1. strontium gallium nitride SrGaN (P4/nmm, No. 129), uniaxial [100] strain of -2%: rev-vdW-DF2 calculated energy gap 0.0 eV
2. cubic antiperovskite Mg3NSb: DSH calculated lowest direct bandgap 1.563 eV; vs measured: Mg3NSb (Pm-3m): smallest direct gap = 1.3 eV (film, 295 K, optical absorption onset)
3. manganese germanide Mn2Ge (P63/mmc, No. 194), under biaxial strain of +1% in the (0001) plane: r2SCAN meta-GGA (remark: without LO-TO splitting) highest Γ-point phonon frequency 268 cm^-1
4. silver tungsten sulfide (Ag2WS4) (I-42m, No. 121), uniaxial ε_[100] = +3%, ε⊥ = 0: r2SCAN+rVV10 energy relative to the unstrained structure 4.859 meV/atom, longitudinal stress in uniaxial tension (+) or compression (−) 2.058 GPa
5. pyrochlore Y2Hf2O7 (Fd-3m): SCAN+rVV10 mean atomic volume 13 Å³/atom
6. Sc-Pt-Pb compound ScPt2Pb (Fm-3m, No. 225): r2SCAN+rVV10 enthalpy of formation -0.7 eV atom⁻¹
7. KLi2P (R3m): PET-OMat-S+D3(BJ) (machine-learned potential) (remark: without LO-TO splitting) highest Γ-point phonon frequency 485 cm^-1
8. magnesium cadmium zinc selenide Mg2Cd3ZnSe6 (P-4m2, No. 115): DD-r2SCANH calculated energy gap 2.8 eV
9. Zr-Ti-Mo-Li compound ZrTiMoLi (F-43m, No. 216): r2SCAN meta-GGA enthalpy of formation 0.1 eV atom⁻¹
10. Nb-Ni compound Nb2Ni (I4/mcm, No. 140), under biaxial strain of +2.4% in the (100) plane: r2SCAN meta-GGA (remark: without LO-TO splitting) highest Γ-point phonon frequency 281 cm^-1
11. SnCdS2 (R-3m): DFT (PBEsol) enthalpy of formation -0.5 eV atom⁻¹
12. CdMg3S3Se (R3m): SOGGA enthalpy of formation -1.1 eV atom⁻¹
13. Nb-W compound Nb4W (I4/m, No. 87), under biaxial strain of -0.75% in the (001) plane: DFT (PBEsol) lattice constant c 3.203 angstrom, crystallographic density Dx 10.88 g/cm³, mean nearest-neighbour distance 2.773 angstrom, minimum distance from Nb to its nearest neighbors 2.762 angstrom, largest Nb–ligand distance in the first coordination shell 3.315 angstrom, perpendicular strain ε⊥ along the (001) normal 0.891 %
14. MgZn3Zr4Rh4 (I4mm): r2SCAN meta-GGA crystallographic density Dx 8.274 g/cm³, mean nearest-neighbour distance 2.718 angstrom, lattice constant a 4.615 angstrom, lattice constant c 18.79 angstrom, mean Mg–neighbor distance (14 nearest neighbors) 2.898 angstrom, mean Zn–neighbor distance (14 nearest neighbors) 2.888 angstrom
15. Hf2ZrTi3N6 (C2/m), at 3 GPa: r2SCAN+rVV10 calculated energy gap 0.0 eV
16. ordered In0.2Ga0.4Al0.4P (R3m, No. 160): PET-OMat-S (machine-learned potential) enthalpy of formation -0.4 eV atom⁻¹